{"formula": "RbBS₂", "case": "(112̄0)-oriented slab, thickness ≈ 8 Å, Na substituted for the outermost Rb", "xc": "PBEsol", "mean nearest-neighbour distance [angstrom]": 2.089, "z_max − z_min of the atomic positions [angstrom]": 6.750, "distance from a substituted site to the nearest host atom in the film [angstrom]": 2.796}
{"formula": "Sc5Al3Ir4Co2Ni2", "sg": "Pm", "xc": "HSE06", "calculated energy gap [eV]": 0.0}
{"formula": "LiTaCoGa", "sg": "F-43m", "case": "(110) surface, 4.1 Å film", "xc": "r2SCAN", "work function Φ [eV]": 3.3}
{"formula": "cubic Zr₃Zn₃N", "sg": "#227", "xc": "PBEsol", "ΔH_f [eV atom⁻¹]": -0.8}
{"formula": "rhombohedral Mg₄Au₂Sn", "sg": "#166", "case": "neutral Sn vacancy (V_Sn), vs. pure elements, 28 atoms/cell", "xc": "optB88-vdW", "remark": "doubtful: it includes the strain energy of another functional's geometry", "formation energy [eV]": 0.2}
{"formula": "rhombohedral Te₄O₉", "sg": "#148", "case": "Hf atom occupying a Te lattice site (Hf_Te) (6-fold site), 1 out of 16", "xc": "r2SCAN+rVV10", "net spin magnetic moment per cell [μB]": 2, "largest single-site spin moment (m_max) [μB]": 0.155}
{"formula": "orthorhombic ScMoNi₆", "sg": "#25", "case": "Mn atom occupying a Mo lattice site (Mn_Mo), 1 out of 4", "xc": "BEEF-vdW", "remark": "doubtful: it includes the strain energy of another functional's geometry", "substitution energy [eV]": 0.0}
{"formula": "orthorhombic Au₄InSn₂", "sg": "#55", "case": "Mg atom occupying an In lattice site (Mg_In), 1 out of 4", "xc": "PBEsol", "substitution energy [eV]": -0.4}
{"formula": "rhombohedral K₃Mn₂O₈", "sg": "#166", "case": "neutral Mn vacancy (V_Mn), vs. pure elements, 26 atoms/cell", "xc": "AM05", "remark": "doubtful: it includes the strain energy of another functional's geometry", "formation energy [eV]": 15.7}
{"formula": "trigonal Ni₂AgAl₃", "sg": "#156", "case": "neutral Ni antisite on the Ag site (Ni_Ag), calculated in a cell of 24 atoms", "xc": "PBEsol", "density of states within about 0.4 eV of the Fermi energy [states/eV per atom]": 0.527}
{"formula": "Zn4P6N12O", "sg": "I-43m", "xc": "HSE06", "calculated largest E_g near the Fermi energy [eV]": 4.636, "calculated E_gap (HOMO-LUMO) [eV]": 4.636}
{"formula": "tetragonal ScZrRuIn", "sg": "#99", "case": "(110)-oriented surface, 6.8 Å slab", "xc": "PBEsol", "calculated energy gap [eV]": 0.0}
{"formula": "tetragonal HfTiB₄", "sg": "#119", "xc": "PBEsol", "stiffness matrix element C44 [GPa]": 273.4, "Poisson's ratio ν_H in the Hill approximation": 0.133, "aggregate compressional wave velocity V_P [km/s]": 8.588, "transverse elastic wave velocity in the polycrystal [km/s]": 5.588, "θ_D^el [K]": 875.1}
{"formula": "tetragonal Ba₄SbTe₂Br", "sg": "#139", "case": "(100)-oriented surface, 6.9 Å slab", "xc": "PBEsol", "calculated lowest direct bandgap [eV]": 0.861}
{"formula": "InGa2BAs4", "sg": "R3m", "case": "(11-20) surface, 7.8 Å film", "xc": "PBEsol", "surface energy γ [J m-2]": 0.4}
{"formula": "suredaite (PbSnS₃)", "case": "Al atom occupying a Sn lattice site (Al_Sn), 1 out of 8", "xc": "HSE06", "calculated largest E_g near the Fermi energy [eV]": 1.499, "calculated E_gap (HOMO-LUMO) [eV]": 0.000, "measured": "undoped PbSnS3 (orthorhombic, Pnma): band gap = 1.05 eV"}
{"formula": "LiSnBr₃", "case": "neutral Sn vacancy (V_Sn) in a sheet, calculated in a cell of 20 atoms", "xc": "HSE06", "remark": "doubtful", "conduction band minimum below the vacuum level [eV]": 5.0}
{"formula": "mitrofanovite Pt₃Te₄", "sg": "#166", "case": "Se atom occupying a Te lattice site (Se_Te) (site 2 of 2), 1 out of 16", "xc": "rev-vdW-DF2", "density of states within about 0.4 eV of the Fermi energy [states/eV per atom]": 0.334}
{"formula": "monoclinic Ge₃Te₄", "sg": "#12", "xc": "PET-OMat-S (machine-learned potential)", "lowest optical-branch frequency at the BZ center (negative for an imaginary mode) [cm⁻¹]": 21.37}
{"formula": "orthorhombic BaHfSe₃", "sg": "#63", "xc": "HISS", "calculated lowest direct bandgap [eV]": 1.555}
{"formula": "orthorhombic Ti₂Rh", "sg": "#63", "case": "(001)-oriented surface, 4.3 Å slab", "xc": "HSE06", "remark": "doubtful: it includes the strain energy of another functional's geometry", "surface energy γ [J m-2]": 2.0}
{"formula": "orthorhombic NiPd₃Cu₈Si₄", "sg": "#71", "xc": "r2SCAN", "crystal density [g/cm^3]": 8.480, "mean nearest-neighbour distance [angstrom]": 2.453, "cell parameter a [angstrom]": 5.010, "unit-cell parameter b [angstrom]": 7.776, "lattice parameter c [angstrom]": 10.04, "avg. distance from Ni to its 12 NNs [angstrom]": 2.528}
{"formula": "orthorhombic Mn₄GaAl", "sg": "#65", "case": "(100)-oriented surface, 7.8 Å slab", "xc": "SevenNet-l3i5 (machine-learned potential)", "surface energy γ [J m-2]": 1.5}
{"formula": "IrCo", "sg": "P-3m1", "case": "(10-11) surface, 4.4 Å film", "xc": "r2SCAN", "remark": "doubtful", "work function Φ [eV]": 4.6}
{"formula": "monoclinic LaTaO₄", "case": "Sc atom occupying a La lattice site (Sc_La), 1 out of 4", "xc": "PBEsol", "cell parameter a [angstrom]": 7.621, "unit-cell parameter b [angstrom]": 5.445, "lattice parameter c [angstrom]": 7.690, "average distance from the dopant site to its 8 nearest neighbors [angstrom]": 2.422, "per-atom volume change ΔV/V_0 [%]": -2.818}
{"formula": "tetragonal AgAlTe₂", "sg": "#122", "case": "Hg atom occupying an Al lattice site (Hg_Al), 1 out of 8", "xc": "r2SCAN", "calculated largest E_g near the Fermi energy [eV]": 1.500, "calculated E_gap (HOMO-LUMO) [eV]": 0.000, "measured": "undoped AgAlTe2 (I-42d): band gap = 2.3 eV"}
{"formula": "hexagonal SrAu₃Ag₂", "sg": "#191", "case": "Li atom occupying an Au lattice site (Li_Au), 1 out of 18", "xc": "HSE06", "substitution energy [eV]": -0.3}
{"formula": "monoclinic Tl₅In₃C₆", "sg": "#6", "xc": "HSE06", "remark": "doubtful: it includes the strain energy of another functional's geometry", "ΔH_f [eV atom⁻¹]": 1.4}
{"formula": "NiAs-type MgSe", "sg": "P63/mmc", "case": "neutral Mg vacancy, 36-atom cell", "xc": "LDA", "remark": "doubtful: the moment doesn't fit the electron count, so bands are partly filled on this k-mesh", "net spin magnetic moment per cell [μB]": 0.793, "largest single-site spin moment (m_max) [μB]": 0.062}
{"formula": "orthorhombic YRhGe", "sg": "#62", "case": "(110)-oriented surface, 3.6 Å slab", "xc": "r2SCAN", "density of states within about 0.2 eV of the Fermi energy [states/eV per atom]": 0.748}
{"formula": "CdIn4Sn4", "sg": "Cm", "xc": "OFR2", "cell volume per atom [Å³/atom]": 26}
{"formula": "monoclinic CuAgC₈N₆", "sg": "#8", "xc": "SevenNet-0+D3(BJ) (machine-learned potential)", "polycrystalline shear modulus in the Voigt-Reuss-Hill approximation [GPa]": 6.86, "Hill-averaged Young's modulus [GPa]": 18.96, "max. Γ phonon freq. (computed cell) [cm⁻¹]": 2280, "mixing enthalpy with respect to Ima2 AgC₄N₃ and Ima2 CuC₄N₃ [meV/atom]": 0.958, "Poisson's ratio ν_H in the Hill approximation": 0.382}